DFT results

| Formula | Symmetry | System | Method | Remark | ε_s | experimental value |
|---|---|---|---|---|---|---|
| Sn7PbO12 | No. 1 | - | DFT (PBEsol) | doubtful | 23.1 | - |
| LiAg3TiSe3S | No. 160 | - | DFT (PBEsol) | - | 12.1 | - |
| Ca2ZnAs2 | Cmc21 | - | r2SCAN meta-GGA | - | 16.5 | - |
| Li5PS | No. 123 | uniaxially strained by +1.6% along [001], zero transverse strain | r2SCAN meta-GGA | - | 15.4 | - |
| AgGaSe2O8 | No. 12 | under biaxial strain of -1% in the (001) plane | r2SCAN meta-GGA | - | 8.7 | - |
| Ca2ZnO2I2 | No. 12 | - | DFT (PBEsol) | - | 14.0 | - |
| ordered Sc2Se1.5S0.5Te | No. 5 | under biaxial strain of +1% in the (010) plane | DFT (PBEsol) | doubtful | 24.4 | - |
| GaAl2InPAs3 | Pm | - | DFT (PBEsol) | doubtful | 13.3 | - |
| CsPbO6I | P312 | at 10 GPa | r2SCAN meta-GGA | - | 8.3 | - |
| BaCa2SeO6 | No. 148 | under biaxial strain of +1% in the (0001) plane | DFT (PBEsol) | - | 14.3 | - |
| ordered In0.5Ga0.5BN2 | No. 38 | - | DFT (PBEsol) | - | 14.9 | - |
| Ra4SbP3H4 | No. 160 | - | r2SCAN meta-GGA | doubtful | 15.2 | - |
| barium aluminum tantalate | No. 123 | - | DFT (PBEsol) | doubtful | 37.2 | - |
| Cs2RbKCl4 | P2/m | - | r2SCAN meta-GGA | - | 5.3 | - |
| zinc-blende boron phosphide | No. 216 | uniaxially strained by +2% along [110], zero transverse strain | DFT (PBEsol) | - | 9.5 | unstrained BP (F-43m): static permittivity 11 |
| NaRb2TlF6 | No. 148 | - | DFT (PBEsol) | - | 10.1 | - |
| SnHfSiGeO7 | No. 1 | - | r2SCAN+D3(BJ)-ATM | - | 20.1 | - |
| NaHgSbSe4 | I-4 | on the lattice of NaHgSbS4 | DFT (PBEsol) | doubtful | 13.5 | - |
| Ba2BiTaO6 | R-3 | -1% biaxial strain in the (10-10) plane | r2SCAN meta-GGA | - | 91.2 | - |
| BeMgZn2S4 | No. 111 | -1.5% equibiaxial strain in (100), other strain components zero | DFT (PBEsol) | - | 8.0 | - |
| NaLiZnSe2 | No. 156 | - | DFT (PBEsol) | doubtful | 10.7 | - |
| ordered In0.2Ga0.4Al0.4As | No. 119 | - | DFT (PBEsol) | doubtful | 14.6 | - |
| vacancy-ordered double perovskite cesium zirconium bromide | - | in the unit cell of Rb2ZrBr6 | r2SCAN meta-GGA | - | 6.3 | - |
| Mg2NbN3 | No. 12 | - | r2SCAN meta-GGA | - | 149.9 | - |